Compound; Space group; Case; observed; Functional; Remark; Result
As1 Cd2 Mg1 P1; P3m1; (11-20) facet, 4.2 Å film; -; DFT (LDA); doubtful: it includes the strain energy of another functional's geometry; E_surf 0.70 J/m^2
Cd1 S2 Se3 Te1 Zn5; Cm; -; -; GLLB-SC; -; orientationally averaged effective hole mass (harmonic average) 0.336 m_e
β-HfNBr; -; two-dimensional (2D) nanosheet, 1 layer; -; PBE+D3(BJ); -; IP 6.22 eV
scheelite-type RbTcO₄; -; -; volume 18.70 Å³/atom (diffraction); DFT-PBEsol; -; atomic volume 18.5 Å^3/atom
CsCl-type RuSi; Pm-3m; neutral Hᵢ defect, 32-atom cell, Si-rich; -; DFT-r2SCAN; doubtful: it includes the strain energy of another functional's geometry; defect formation enthalpy ΔHf 1.84 eV
Ge2 Sn1; C2/m; (001) facet, 16.2 Å film, hydrogen-capped; -; DFT-PBEsol; -; calculated bandgap energy 0.18 eV
cubic Sc₂O₃; -; neutral Scᵢ defect, 40-atom cell, Sc-rich; -; DFT-PBEsol; -; defect formation enthalpy ΔHf 3.17 eV
Ge1 Si3 W2; Amm2; (010) facet, 4.6 Å film; -; DFT-PBE; -; "average distance from each atom to its closest neighbor 2.573 Å; film thickness measured between the outermost atomic centers 3.205 Å; minimum distance between any two atoms 2.539 Å"